First-principles data

crystal	symmetry	system	experimental value	method	remark	V/N [A^3/atom]
Ru$_3$Al$_5$	C2/m	-	-	GGA-PBEsol	-	13.7
Hf$_4$Pd$_7$Ge$_6$	Im-3m	pressurized to 2.5 GPa	-	r²SCAN	-	16.2
Ca$_3$ZnO	Pm-3m	-	-	optB86b-vdW	-	21.9
Ba2MgS2Br2	I4/mmm	+2.4% biaxial strain in the (001) plane	-	DFT-LDA	-	28.4
PbLaAgS2Se	Cmcm	-	-	HSE	-	26.1
PtB	I4/mmm	-	PtB (P63/mmc): volume 9.91 Å³/atom (diffraction)	r²SCAN	-	13.7
MgHg$_2$ZnO$_4$	Pmm2	-	-	rev-vdW-DF2	-	13.3
VSn$_3$SSe$_7$	P3m1	-	-	HSE06+D3(BJ)	-	23.0
Pd$_3$S	Cmcm	-	-	HSE	-	15.7
Rb$_3$TcO$_4$	I-42m	under uniaxial strain of +1% in the [100] direction	-	r²SCAN	-	21.0
CoPd$_2$PtTe$_6$	R-3	-	-	r²SCAN	-	23.2
SnCdTeSe	P4/mmm	-	-	r²SCAN	-	27.6
Co$_2$NiIn$_2$	R3m	-	-	HSE12	-	15.6
Ru$_3$Ag$_2$Co$_7$	P3m1	-	-	GGA-PBEsol	-	12.3
BaYMn$_4$P$_4$	P4/mmm	-	-	HSE	doubtful	19.8
Ba2MnP2O8	C2/m	-1.6% biaxial strain in the (001) plane	unstrained Ba2MnP2O8 (P21/c): volume 14.89 Å³/atom (diffraction)	CHGNet 0.3.0 (machine-learned potential)	-	16.8